Simulation summary

When BiCuOTe (P4/nmm, No. 129) (uniaxial strain ∥ [100]: -0.75%) is calculated with GGA-PBEsol, the volume is 19.0 Å³/atom.
We ran SevenNet-l3i5 (machine-learned potential) on TiAg2BeSe4 (I-42m, No. 121) and found that its volume is 24.2 Å³/atom.
When AgAlSe2 (silver aluminum selenide) (R-3m, No. 166) is calculated with DFT-LDA, the volume is 22.4 Å³/atom. In experiments on AgAlSe2 (I-42d), the volume is 23.83 Å³/atom (diffraction).
We ran HSE on SnNi4SiO8 (F-43m, No. 216) and found that its volume is 10.2 Å³/atom.
We ran GGA-PBEsol on TiScSi (P4/nmm, No. 129) and found that its volume is 17.6 Å³/atom.
When AgNa3Te (P6_3/m, No. 176) is calculated with SOGGA, the volume is 28.6 Å³/atom.
We ran r2SCAN+D3(BJ) on 1T-VSe2 (P-3m1) and found that its volume is 20.3 Å³/atom.
When Sc2TeSe (R-3m, No. 166) is calculated with r2SCAN-L, the volume is 22.8 Å³/atom.
When In2La4CaSrN2 (I4/mmm, No. 139) (uniaxial strain ∥ [110]: +1.2%) is calculated with CHGNet 0.3.0 (machine-learned potential), the volume is 27.4 Å³/atom.
When SnCuLiMgS4 (I-4, No. 82) is calculated with HSE, the volume is 21.4 Å³/atom.
We ran SCAN on Sn (Fmmm) and found that its volume is 27.1 Å³/atom. Experiment gives Sn (I41/amd) a volume of 27.06 Å³/atom (298 K, diffraction).
When HfBi2CaO6 (R3, No. 146) ((0001) plane strained biaxially by -3.6%) is calculated with GGA-PBEsol, the volume is 14.2 Å³/atom.
We ran r²SCAN on Sn2Zn4TeSe5 (C2/m, No. 12) and found that its volume is 22.3 Å³/atom.
When smithsonite (zinc carbonate) ((11-20) plane strained biaxially by -2%) is calculated with r²SCAN, the volume is 9.1 Å³/atom. Experiment gives unstrained ZnCO3 (R-3c) a volume of 9.39 Å³/atom (diffraction).
When Al4Se3S2 (C2/m, No. 12) is calculated with r²SCAN, the volume is 19.6 Å³/atom.
When NbMoVS6 (Cm, No. 8) is calculated with DFT-LDA, the volume is 16.7 Å³/atom.
When Co3LaB2 (P6/mmm, No. 191) is calculated with GGA-PBEsol, the volume is 11.1 Å³/atom.
We ran HISS on CuPtScMg (F-43m, No. 216) and found that its volume is 16.5 Å³/atom.
We ran GGA-PBEsol on GdCu4In (F-43m) and found that its volume is 15.3 Å³/atom.
When VZr2C3 (P-3m1, No. 164) is calculated with revTPSS, the volume is 11.5 Å³/atom.
We ran HSE on Al4Ni3Ru (Im-3m, No. 229) and found that its volume is 12.1 Å³/atom.
When LaAuSe2 (C2/m) (-3% biaxial strain in the (001) plane) is calculated with rMS-RPBEl, the volume is 31.5 Å³/atom.
We ran PET-MAD-S 1.6+D3(BJ) (machine-learned potential) on Al2PAs (R3m, No. 160) and found that its volume is 21.4 Å³/atom.
We ran DFT-LDA on GaInCa2P2 (P4mm, No. 99) (at 3 GPa) and found that its volume is 21.6 Å³/atom.
When K4RbCsTe2H2 (I4/mmm, No. 139) is calculated with r²SCAN, the volume is 33.5 Å³/atom.
We ran PET-OMat-S (machine-learned potential) on GaZn2AuLa (Imm2, No. 44) and found that its volume is 20.6 Å³/atom.
We ran GGA-PBEsol on Zn2Cu4Si2Se5S3 (P1, No. 1) and found that its volume is 19.5 Å³/atom.
We ran GGA-PBEsol on Cu3VS2Te2 (Cmm2) and found that its volume is 21.5 Å³/atom.
When Al2CuSeTe3 (P1, No. 1) is calculated with GGA-PBEsol, the volume is 26.9 Å³/atom.
When Sn2PbHgS3Se (Pm, No. 6) is calculated with PET-OMAD-S (machine-learned potential), the volume is 23.9 Å³/atom.
We ran r²SCAN on Ba2H3Br (P-3m1, No. 164) and found that its volume is 21.9 Å³/atom. Experiment gives it a volume of 21.56 Å³/atom (diffraction).
When PbAlCa6O2 (Fm-3m, No. 225) is calculated with MACE-MPA-0 (machine-learned potential), the volume is 23.3 Å³/atom.